Simulation summary

| compound | space group | lab value | functional | result |
|---|---|---|---|---|
| KCu₃S₂ | #12 | a = 14.773, b = 3.946, c = 8.182 Å (single crystal, X-ray diffraction, on the paper's own axes) | HSEsol | a-axis lattice constant 14.566 Å; unit-cell parameter b 3.869 Å; unit cell dimension c 8.131 Å; angle β between lattice vectors a and c 113.50 ° |
| CaFeSi2O6 | C2/c | a = 9.851, b = 9.021, c = 5.252 Å (powder XRD, on the paper's own axes) | PBE | a-axis lattice constant 10.036 Å; unit-cell parameter b 8.988 Å; unit cell dimension c 5.251 Å; angle β between lattice vectors a and c 104.16 ° |
| PrFe₄P₁₂ | #204 | a = 7.812 Å (single crystal, 300 K, synchrotron X-ray azimuthal scan) | RPBE | a-axis lattice constant 7.869 Å |
| ScCu₂ | #139 | - | PBE | a-axis lattice constant 3.310 Å; unit cell dimension c 8.375 Å |